At the PBEsol level, ordered Cd0.5Zn0.5O (space group P3m1) ((0001) biaxial strain, ε∥ = -1.5%, ε⊥ = 0) shows a mean distance to the nearest neighbour of 2.000 Å, a shortest distance from Zn to its first shell of neighbours of 1.922 Å and a longest distance from Zn to its first shell of neighbours of 2.008 Å.
According to PET-OMAD-S+D3(BJ) (machine-learned potential), chalcopyrite CuGaSe2 ((001) biaxial strain, ε∥ = +3%, ε⊥ = 0) has a lowest optical phonon at the zone centre (negative if imaginary) of 62.06 cm⁻¹.
At the LDA level, Ge2Ga2O5 (space group P-3m1) (remark: doubtful: it includes the strain energy of another functional's geometry) shows a formation energy of -1.39 eV/atom.
According to PBEsol, CoCuAl (space group Imma) (at a pressure of 12 GPa) has a lattice constant a of 4.502 Å, a lattice constant b of 4.617 Å, a lattice constant c of 6.603 Å, a density of 7.233 g/cm³ and a mean distance to the nearest neighbour of 2.410 Å.
At the LDA level, Ga4P3As (space group P-4m2) (remark: without LO-TO splitting) shows a highest zone-center phonon frequency of 379 cm-1.
According to LDA, Pt4Au3 (space group R3m) has a density of states within about 0.2 eV of the Fermi level of 0.939 states/eV per atom.
At the revPBE+D3(BJ) level, BiSbSeTe2 (space group R3m) (remark: doubtful: the gap is so narrow that the bands may be crossed or inverted) shows a computed smallest direct gap of 0.132 eV.
According to LDA, ordered Mg0.75Zn0.25Se (space group Pm-3m) has a formation energy of -1.06 eV/atom.
According to r2SCAN, Au2PbP2 (space group Cmcm) (-1.5% biaxial strain in the (010) plane) has a density of states within about 0.2 eV of the Fermi level of 0.317 states/eV per atom.
At the LDA (VWN) level, Mo2S2SeTe (space group P3m1) (-1% biaxial strain in the (0001) plane) shows a computed smallest direct gap of 1.214 eV.
At the PBEsol level, tetragonal rutile SnO2 ([001]–[100] shear strain: +3.6%) (remark: without LO-TO splitting) shows a highest zone-center phonon frequency of 733 cm-1. When unstrained SnO2 (rutile (cassiterite), P42/mnm) is measured, the highest zone-centre phonon is 773 cm⁻¹ (Raman).
At the r2SCAN level, YBiMn2O7 (space group Imma) shows a net magnetic moment of 0.55 μB/atom.
At the PBE level, HfNbC2 (space group P4/mmm) shows a density of 10.33 g/cm³ and a mean distance to the nearest neighbour of 2.274 Å.
According to PET-OMAD-S (machine-learned potential), Ta3VW2N6 (space group Pmm2) has a shear modulus (Hill average) of 196.1 GPa, a Young's modulus (Hill average) of 492.2 GPa, a Poisson's ratio (Hill average) of 0.255, a longitudinal speed of sound in a polycrystal of 6.465 km/s, a transverse speed of sound in a polycrystal of 3.706 km/s and an elastic Debye temperature of 566.4 K.
According to PBE, NiNb2Se6 (space group P42/mnm) has a density of 5.935 g/cm³, a mean distance to the nearest neighbour of 2.452 Å, a lattice constant a of 6.064 Å, a lattice constant c of 10.93 Å and a mean distance from the Ni site to its 6 nearest neighbours of 2.444 Å.
According to PBE+SOC, Cu (space group Fm-3m) has a density of states within about 0.2 eV of the Fermi level of 0.299 states/eV per atom and a mean Fermi velocity of 11.04 10⁵ m/s.
At the rigid-ion Morse (force field) level, rock-salt CaO (space group Fm-3m) (+3% equibiaxial strain in (001)) shows a volume of 14.3 Å³/atom. In the lab, unstrained CaO (Fm-3m) shows a volume of 13.92 Å³/atom (300 K, diffraction).
According to r2SCAN, Cs4Au6S5 (space group P31m) (at a pressure of 2 GPa) has a volume of 29.9 Å³/atom. In experiments on Cs4Au6S5 (P31m) at ambient pressure, the volume is 32.04 Å³/atom (diffraction).
According to LDA, HfCoNiSi2 (space group I-4m2) has a net magnetic moment of 0.00 μB/atom.
At the LDA level, ordered Ga0.2Al0.8As (space group Imm2) shows a formation energy of -0.46 eV/atom.
According to PBE+U, Sr3CuVO6 (space group R-3c) has a formation energy of -2.61 eV/atom.
At the PBE level, TiMo3N4 (space group P-6m2) ((0001) biaxial strain, ε∥ = +1.5%, ε⊥ = 0) shows a density of states within about 0.2 eV of the Fermi level of 0.483 states/eV per atom, an energy relative to the unstrained cell of 9.679 meV/atom and a mean in-plane stress, positive in tension of 10.21 GPa.
At the PBEsol level, YPtSb (space group F-43m) (+2% biaxial strain in the (001) plane) shows a lowest optical phonon at the zone centre (negative if imaginary) of 121.9 cm⁻¹.
At the CHGNet 0.3.0 (machine-learned potential) level, WTi3O8 (space group C2/m) (remark: without LO-TO splitting) shows a highest zone-center phonon frequency of 627 cm-1.
At the SCAN level, TlAlBi2 (space group P4/mmm) shows a volume of 28.3 Å³/atom.
According to LDA, Ba3ZrHf2O9 (space group P4/mmm) (remark: without LO-TO splitting) has a highest zone-center phonon frequency of 758 cm-1.
According to GW (G₀W₀@PBE), GeSi2 (space group I-4m2) (uniaxial [001] strain of -1%) has a computed band gap of 0.88 eV.
At the r2SCAN level, Hf2CSi (space group Pmc21) shows a formation energy of -0.42 eV/atom.
At the r2SCAN level, Ta2MoVC4 (space group C2/m) (+2% equibiaxial strain in (001)) shows a volume of 10.8 Å³/atom.
At the PBEsol level, Zn6SeTe5 (space group Cm) shows a formation energy of -0.44 eV/atom.
At the PBE level, Ca3Hg2 (space group P4/mbm) shows a volume of 30.9 Å³/atom.
According to MACE-MPA-0 (machine-learned potential), Pt2Ni2SiGe3 (space group Pm) has a formation energy of -0.45 eV/atom.